First-principles data

Measurements on unstrained CdS (P63mc) find a volume of 25.12 Å³/atom (diffraction). Within Stillinger-Weber (force field), wurtzite CdS (P63mc) (-1.2% biaxial strain in the (0001) plane) is found to have a volume of 24.4 Å³/atom.
Within PBE+D3(BJ), In2NP (P-6m2) is found to have a volume of 24.3 Å³/atom.
Experimentally, InNi2 (P63/mmc) at ambient pressure has a volume of 12.97 Å³/atom (diffraction). Within DFT (PBEsol), hexagonal InNi2 (P63/mmc) (at p = 2 GPa) is found to have a volume of 13.3 Å³/atom.
BiSbSe4Sn (I-4m2) was studied in DFT-LDA, where its volume equals 27.4 Å³/atom.
famatinite-type Ga0.75Al0.25As (uniaxial strain ε = +3% along [100]) was studied in DFT (PBEsol), where its volume equals 23.3 Å³/atom.
Within PET-OMat-S (machine-learned potential), ZrVSi2 (Pmmm) is found to have a volume of 15.6 Å³/atom.
As measured, CaTiO3 (Pnma) has a volume of 11.18 Å³/atom (diffraction). Within r2SCAN meta-GGA, cubic calcium titanate (Pm-3m) is found to have a volume of 11.5 Å³/atom.
Within DFT (PBE), ordered Sn0.375Ge0.625 (Pm) is found to have a volume of 28.7 Å³/atom.
Ge2N4Si (P21/m) was studied in DFT-LDA, where its volume equals 11.6 Å³/atom.
Ir2Si (P63/mmc) (at p = 20 GPa) was studied in MACE-MPA-0 (machine-learned potential), where its volume equals 13.1 Å³/atom.
Within DFT (PBEsol), N4NbW2Zr (Pmm2) ((001) in-plane biaxial strain of -0.5%) is found to have a volume of 10.4 Å³/atom.
Within MACE-MPA-0 (machine-learned potential), HfO6SnSr2 (Fm-3m) is found to have a volume of 13.9 Å³/atom.
Within DFT (PBEsol), ordered MgSn0.5Si0.5N2 (I-4) (at p = 8 GPa) is found to have a volume of 11.6 Å³/atom.
Within DFT (PBEsol), B2NP (R3m) ((11-20) in-plane biaxial strain of +1.6%) is found to have a volume of 8.9 Å³/atom.
Sc4InN5 (R-3m) was studied in PET-MAD-S 1.6+D3(BJ) (machine-learned potential), where its volume equals 11.4 Å³/atom.
BaSiO2S (P4/mmm) was studied in MACE-MPA-0 (machine-learned potential), where its volume equals 15.1 Å³/atom.